Calculated properties

Task: estimate the MS0 result for MgTcF6 (space group R-3, no. 148) (under an applied pressure of 5 GPa) (remark: doubtful: the average over energy may be far from the value at the Fermi level itself, and can even change the other way).
Answer: density of states within about 0.2 eV of the Fermi energy 1.296 states/eV per atom

Q: What does DFT (LDA) give for La4Zn4Al3In (space group Pm, no. 6) (remark: doubtful: it includes the strain energy of another functional's geometry)?
A: The enthalpy of formation is -0.43 eV atom⁻¹.

Q: What does DFT-r2SCAN give for Au2CoSn (space group Fm-3m) (remark: not the ground state; doubtful)?
A: The total magnetic moment per atom is 0.52 μB/atom.

Task: estimate the r2SCAN+rVV10 result for SnO (space group Cmce).
Answer: orientationally averaged effective hole mass (harmonic average) 0.827 m_e

Q: What does DFT-HSE06 give for Ca2SnSiP4 (space group I-4, no. 82)?
A: The average electron effective mass is 0.59 m_e.

Q: What does PET-OMat-S+D3(BJ) (machine-learned potential) give for ZnBi2S4 (space group P-3m1, no. 164)?
A: The lowest q = 0 optical phonon frequency ν_opt (minus sign if imaginary) is -28.55 1/cm.

Task: estimate the DFT-HSE06 result for Cu4Cd2HfSnS8 (space group Amm2).
Answer: a 7.960 angstrom, lattice parameter b 7.957 angstrom, length of lattice vector c 10.85 angstrom, theoretical density 4.990 g/cc, average nearest-neighbor distance 2.377 angstrom and min. Hf–1NN distance 2.395 angstrom

Task: estimate the DFT-PBEsol result for AlTa2W8 (space group C2/m, no. 12).
Answer: bulk elastic modulus 273 GPa

Task: estimate the DFT (LDA) result for Xe (space group P63/mmc) (at 1.5 GPa).
Answer: average electron effective mass 0.30 m_e

Task: estimate the DFT-HSE06 result for Sn3SeTe2 (space group P-3m1, no. 164) (P-3m1 configuration, 17% heteroatomic pairs) (remark: doubtful: it includes the strain energy of another functional's geometry).
Answer: ΔE relative to the P-3m1 ordered structure (33% unlike pairs) -0.197 meV atom⁻¹

Task: estimate the DFT-PBEsol result for Ba2Pb2Sb2O (space group I4/mmm, no. 139).
Answer: enthalpy of formation -0.98 eV atom⁻¹

Task: estimate the DFT-PBEsol result for Y4SnTe4 (space group C2/m).
Answer: mean atomic volume 31.2 Å3/atom

Task: estimate the DFT-HSE06 result for LaMnGe (space group P4/nmm) (+2% uniaxial strain along [001], other dimensions held).
Answer: calculated energy gap 0.00 eV

Task: estimate the OFR2 result for V2NiRu7Si6 (space group Fmm2) (-2.25% biaxial strain in the (001) plane).
Answer: density of states within about 0.4 eV of the Fermi energy 0.544 states/eV per atom

Task: estimate the DFT-PBEsol result for triiron aluminide (Fe3Al) (space group Fm-3m, no. 225) (under uniaxial strain of -3.6% in the [111] direction, other dimensions fixed).
Answer: orbital moment m_orb of the most strongly magnetic element 0.046 Bohr magnetons, strain-induced change in total energy 20.08 meV atom⁻¹ and uniaxial normal stress (compression negative) -16.25 GPa

Task: estimate the DFT-HSE06 result for Hf2VMoN2 (space group Amm2, no. 38).
Answer: calculated energy gap 0.00 eV

Q: What does DFT (LDA) give for HfScIr2 (space group P42/mmc, no. 131) (remark: doubtful: it includes the strain energy of another functional's geometry)?
A: The energy relative to the ordered Fm-3m structure is 6.161 meV atom⁻¹.

Task: estimate the MACE-MPA-0 (machine-learned potential) result for Ir2PtNi (space group Cmcm, no. 63).
Answer: mean atomic volume 14.0 Å3/atom

Q: What does DFT-HSE06 give for Sn2InTe4 (space group P2/m)?
A: The mean atomic volume is 32.6 Å3/atom.

Task: estimate the vdW-DF2 result for NbMo3SSe7 (space group Pm).
Answer: mean atomic volume 23.4 Å3/atom

Task: estimate the DFT-PBEsol result for Sc2S (space group P63mc, no. 186).
Answer: density of states within about 0.2 eV of the Fermi energy 0.881 states/eV per atom

Task: estimate the SCAN result for NiAgAl2 (space group Fm-3m, no. 225).
Answer: mean atomic volume 13.5 Å3/atom

Task: estimate the LDA+SOC result for NbMn2Ga (space group Fm-3m, no. 225) (FM spin arrangement).
Answer: total magnetic moment per atom 0.49 μB/atom

Q: What does PET-OMat-S (machine-learned potential) give for W2Ir3Co3 (space group P-6m2, no. 187)?
A: The lowest q = 0 optical phonon frequency ν_opt (minus sign if imaginary) is 100.4 1/cm.

Task: estimate the DFT (LDA) result for Al4SeS3 (space group Cm, no. 8).
Answer: orientationally averaged effective hole mass (harmonic average) 0.499 m_e

Task: estimate the SOGGA result for ZnIn2SnSb4 (space group Fmm2, no. 42).
Answer: R at 589 nm 41.56 %, RI at 589 nm 3.835, 589 nm extinction coefficient 1.695, RI at 193 nm 0.746 and 193 nm extinction coefficient 2.030

Q: What does DFT-r2SCAN give for Be2Hg3SSe4 (space group I-4m2) (remark: without LO-TO splitting)?
A: The ω_max(Γ) is 503 1/cm.

Measurements on unstrained Ti2N (I41/amd) find a volume of 12.58 Å³/atom (diffraction).
Task: estimate the DFT-r2SCAN result for δ′-dititanium nitride (space group I41/amd, no. 141) ((110)-plane biaxial strain: +1.5%).
Answer: mean atomic volume 12.9 Å3/atom

Q: What does DFT-r2SCAN give for Zr3TaGa2C2 (space group P-3m1, no. 164)?
A: The enthalpy of formation is -0.80 eV atom⁻¹.

Q: What does DFT-PBEsol give for strontium hafnium oxide (SrHfO3) (space group P4mm, no. 99)?
A: The total-energy difference E − E_Pm-3m is -0.21 meV atom⁻¹.

Task: estimate the DFT (LDA) result for In5NP2As2 (space group R3m, no. 160).
Answer: enthalpy of formation -0.08 eV atom⁻¹

Task: estimate the rev-vdW-DF2 result for NbPt2SSe5 (space group P3m1, no. 156).
Answer: density of states within about 0.2 eV of the Fermi energy 0.326 states/eV per atom